GaAs
functional: GGA-PBE
volume per atom: 24.0 Å³/atom
measured: volume = 22.59 Å³/atom (diffraction)

rhombohedral GaInZn₃O₆ (R3m, rhombohedral), external pressure of 3 GPa
functional: PET-OMAD-S (machine-learned potential)
volume per atom: 11.6 Å³/atom

tetragonal Ru₃W₂ (I4/mmm, tetragonal)
functional: GGA-PBEsol
volume per atom: 14.4 Å³/atom

monoclinic SnIn₄Ni₅ (Cm, monoclinic)
functional: PET-OMat-S (machine-learned potential)
volume per atom: 17.0 Å³/atom

orthorhombic Au₂Cs₂Br₃Cl₃ (Fmm2, orthorhombic), ε_biax = -2.4% in the (100) plane
functional: PET-OMAD-S (machine-learned potential)
remark: doubtful: this method may have relaxed the cell to another structure than the given one
volume per atom: 30.5 Å³/atom

hexagonal TlSc₂ (P6₃/mmc, hexagonal)
functional: PET-MAD-S 1.6 (machine-learned potential)
volume per atom: 23.2 Å³/atom

Na2LaLuS4 (C2/m)
functional: GGA-PBE
volume per atom: 23.9 Å³/atom

InB5N6 (Cm)
functional: PET-MAD-S 1.6 (machine-learned potential)
volume per atom: 7.9 Å³/atom

hexagonal AlTi₆SiC₄ (P6̄m2, hexagonal)
functional: GGA-PBE
volume per atom: 12.4 Å³/atom

orthorhombic Al₃Co₂NbTi₂ (Pmm2, orthorhombic)
functional: PET-OMat-S (machine-learned potential)
volume per atom: 14.6 Å³/atom

tetragonal TiZrBa₂O₆ (P4/mmm, tetragonal), uniaxial strain ∥ [110]: -1.2%
functional: GGA-PBE
volume per atom: 14.1 Å³/atom

orthorhombic PbSrPBr (Pmm2, orthorhombic)
functional: GGA-PBEsol
volume per atom: 40.0 Å³/atom